| Compound | Space group | System | Theory | Calculated band gap [eV] | experimental value |
|---|---|---|---|---|---|
| Ge2Pt2SeTe | No. 4 | under uniaxial strain of -1% in the [010] direction | rMS-RPBEl | 0.18 | - |
| CGeY3 | No. 221 | fixed Y3SnC cell | PBEsol+SOC | 0.00 | - |
| Bi2PbSn2 | No. 139 | fixed Sn2HgBi2 cell | HSE06 | 0.00 | - |
| Cd5S7TeZn3 | No. 8 | - | HSE06 | 2.00 | - |
| ZrTa3C4 | Pm-3m | - | HSE06 | 0.00 | - |
| As2La4NbTe | No. 10 | fixed La4SbAs2Te cell | r²SCAN+SOC | 0.00 | - |
| Bi2SSc2Tl2 | No. 139 | - | r²SCAN | 0.00 | - |
| Cd2SSe | No. 141 | - | HSE06 | 0.67 | - |
| Co2NiSi5Ti | No. 156 | - | MS-PBEl | 0.00 | - |
| MgGeAl2In2Se8 | Cm | on the lattice of MgGeAl2In2S8 | HSE06 | 0.00 | - |
| Co7IrTi8 | No. 139 | pressure: 12 GPa | PBEsol+DMFT | 0.00 | - |
| CdMg2ZnS4 | P3m1 | P3m1 order with 20% unlike pairs | PBEsol | 1.87 | - |
| Au3In | Pmmn | - | HSE06 | 0.00 | - |
| Ag3Al4Ir6Rh3 | No. 8 | pressure: 2 GPa | HSE06 | 0.00 | - |
| Hf6PtSn | No. 147 | biaxially strained by +4.5% in the (0001) plane | PBEsol | 0.00 | - |
| C4H7I2NO2 | No. 9 | - | HSE06 | 3.28 | - |
| AuSb3Sn2 | No. 8 | Cm atomic arrangement | PBEsol | 0.00 | - |
| HgMg5S4Se2 | No. 156 | biaxially strained by -4.5% in the (11-20) plane | HSE06 | 2.12 | - |
| As3H4MnNS6 | No. 146 | - | HSE06 | 2.97 | band gap 2.08 eV (optical absorption edge) |
| VGeO4 | Pmmn | - | HSE06 | 2.71 | - |
| AgAu3Ca2Mg2Zn2 | No. 5 | fixed Sr2Mg2AgAu3Zn2 cell | PBEsol | 0.00 | - |
| CsNa2P | No. 160 | - | HSE06 | 0.59 | - |
| Be2Zn3Te5 | R3m | - | PBEsol | 1.75 | Be2Zn3Te5 (alloy, F-43m): smallest direct gap 2.97 eV (film, doped, 295 K, optical absorption edge) |
| Fe3Sn | No. 194 | under uniaxial strain of -0.5% in the [1-100] direction | HISS | 0.00 | - |